First-principles data

According to PBE, SrRu2Ge2 (space group I4/mmm, #139) has an average volume per atom of 19.6 A^3/atom.
According to r2SCAN+rVV10, La2ThSi2 (space group P4/mbm, #127) has an average volume per atom of 27.1 A^3/atom.
At the r2SCAN level, EuF3 (space group P6_3/m, #176) shows an average volume per atom of 14.4 A^3/atom. Experiment gives EuF3 (Pnma) a volume of 12.74 Å³/atom (diffraction).
According to r2SCAN, LaRhGe (space group Pnma, #62) has an average volume per atom of 20.4 A^3/atom.
According to r2SCAN, Th2Ir4B4C2H (space group C2, #5) (NSP calculation) has an average volume per atom of 12.2 A^3/atom.
At the r2SCAN level, KCuNb2S4 (space group P3m1, #156) shows an average volume per atom of 18.2 A^3/atom.
According to r2SCAN+rVV10, CaLa2Pt2 (space group Cmmm, #65) has an average volume per atom of 28.4 A^3/atom.
At the PBE level, KBa4Au5 (space group Cmcm, #63) shows an average volume per atom of 34.2 A^3/atom.
According to r2SCAN, RhAuZn2 (space group Pmmm, #47) has an average volume per atom of 14.4 A^3/atom.
According to r2SCAN+rVV10, ordered In0.5Al0.5Cl2 (space group I4_1/a, #88) has an average volume per atom of 28.2 A^3/atom. Experimentally, In0.5Al0.5Cl2 (Pnma) has a volume of 29.78 Å³/atom (298 K, diffraction).
At the r2SCAN level, AcPdPbBi (space group P4/nmm, #129) shows an average volume per atom of 29.3 A^3/atom.
According to r2SCAN+U, Sr2CoSbO6 (space group P-1, #2) has an average volume per atom of 12.4 A^3/atom.